Simulation summary

GGA-PBEsol gives Co2Ca2BSi (Immm) (ε_biax = -1% in the (100) plane) (remark: without LO-TO splitting) a highest phonon wavenumber at q = 0 (without LO–TO splitting) of 844 1/cm.
DFT-LDA predicts that Na2AsH (I4mm) has an average volume per atom of 20.2 Å³ per atom.
MACE-MPA-0 (machine-learned potential) gives BiInO4 (P2/c) (remark: without LO-TO splitting) a highest phonon wavenumber at q = 0 (without LO–TO splitting) of 577 1/cm.
PET-OMAD-S (machine-learned potential) predicts that RuNi2Al3 (P4/mmm) has a bulk modulus B of 170 GPa.
OFR2 predicts that Al3AuY3Ge2 (P-62m) has a calculated band gap of 0.00 eV.
PET-MAD-S 1.6 (machine-learned potential) gives ordered YTe0.5S0.5 (P63/mmc) a bulk modulus B of 71 GPa.
PET-OMat-S (machine-learned potential) gives InAuTe4 (C2/m) (ε_biax = +3% in the (001) plane) (remark: doubtful: the cell's symmetry or starting geometry may have kept it from a lower structure) an average volume per atom of 30.2 Å³ per atom.
GGA-PBEsol predicts that Sc2S (I4/mmm) has an average volume per atom of 16.9 Å³ per atom.
r2SCAN+D3(BJ) predicts that CuIrBa2 (R3m) (under an applied pressure of 1 GPa) has a calculated band gap of 0.00 eV.
PET-OMat-S (machine-learned potential) predicts that AgRuMo6 (Pm-3) has a formation energy from the elements of 0.22 eV atom⁻¹.
AM05 predicts that InPd3 (Pmmn) has an electronic DOS in a window of about ±0.2 eV centered on the Fermi energy of 0.417 states/eV per atom.
PET-OMAD-S (machine-learned potential) gives YAgS2 (C2) a bulk modulus B of 70 GPa.
PET-OMAD-S (machine-learned potential) predicts that Cu4KS3 (P4/mmm) (remark: without LO-TO splitting) has a highest phonon wavenumber at q = 0 (without LO–TO splitting) of 288 1/cm.
PET-OMAD-S (machine-learned potential) predicts that Zn4PdPt2 (I4/mmm) has a formation energy from the elements of -0.49 eV atom⁻¹.
DFT-LDA predicts that AlWO4 (C2/m) (remark: doubtful: it includes the strain energy of another functional's geometry) has a formation energy from the elements of -2.88 eV atom⁻¹.
r2SCAN+rVV10 predicts that AlBN2 (Cm) (ε_biax = +1.5% in the (001) plane) has a largest N–ligand distance in the first coordination shell of 1.525 Å and a lattice strain perpendicular to the (001) planes of -0.429 %.
WC gives Sr3SSe2 (P-3m1) (ε_[1-100] = +1%, uniaxial) a calculated band gap of 2.14 eV.
GFN1-xTB (tight binding) predicts that ordered Si0.5Sn0.5 (P63mc) (ε_biax = -1% in the (0001) plane) has a lowest optical phonon frequency at Γ (imaginary shown as negative) of 26.36 1/cm.
LAK gives Mo3AsP2 (R32) (remark: doubtful: it includes the strain energy of another functional's geometry) an energy of mixing ΔE_mix (reference states: MoP and MoAs, both in space group P-6m2) of 20.82 meV/atom.
PET-MAD-S 1.6 (machine-learned potential) gives BiMgKCl6 (P312) a shear modulus (VRH average) of 7.05 GPa, a polycrystalline Young's modulus (Hill) of 18.53 GPa, a C11 of 37.06 GPa, a C12 of 20.46 GPa, a C13 of 11.21 GPa and a C33 of 14.53 GPa.
HSE gives CuGeAsTe (R3m) an average volume per atom of 24.6 Å³ per atom.
In the lab, ZnTe (zinc blende, F-43m) shows a highest zone-centre phonon of 177 cm⁻¹ (single crystal, 300 K, off-resonance Raman). r²SCAN predicts that ZnTe (zinc telluride) (R3m) (remark: without LO-TO splitting) has a highest phonon wavenumber at q = 0 (without LO–TO splitting) of 198 1/cm.
rVV10 predicts that V3Ru2Ir (C2/m) (on the lattice of V3Co2Ir) has an electronic DOS in a window of about ±0.2 eV centered on the Fermi energy of 1.154 states/eV per atom.
DFT-LDA predicts that CsRbS (F-43m) has a directionally averaged hole effective mass (harmonic mean) of 1.808 m0.
r2SCAN+D3(BJ)-ATM gives Bi3Zn2Ca2Sr2As (Cm) an energy of mixing ΔE_mix (reference states: SrCaZnAs2 and SrCaZnBi2, both in space group Cmc21) of 8.123 meV/atom.
GGA-PBEsol gives BaPbGe2O6 (Fm-3m) an average volume per atom of 11.6 Å³ per atom.
PET-OMat-S (machine-learned potential) predicts that V3Ta2TiN6 (P3m1) has a formation energy from the elements of -1.23 eV atom⁻¹.
AM05 gives MnAgZnIn (P4mm) an average volume per atom of 16.0 Å³ per atom.
r2SCAN+SOC gives HfAl2ZnN4 (I-42m) a calculated band gap of 2.98 eV.
r²SCAN gives ordered AlP0.25Sb0.75 (P-4m2) (remark: without LO-TO splitting) a highest phonon wavenumber at q = 0 (without LO–TO splitting) of 385 1/cm.
HSE predicts that KRb2CsI4 (Cmmm) has a calculated band gap of 4.79 eV.
r2SCAN+SOC predicts that CuLiAuPSe4 (I-4) (ε_[001] = +0.5%, uniaxial) has a calculated lowest direct bandgap of 0.682 eV.